In experiments on unstrained Ag3AsSe3 (R3c), the volume is 23.06 Å³/atom (diffraction). At the DFT-PBE level, Ag3AsSe3 (R3c) (-2% biaxial strain in the (0001) plane) shows a cell volume per atom of 25.0 Å³/atom.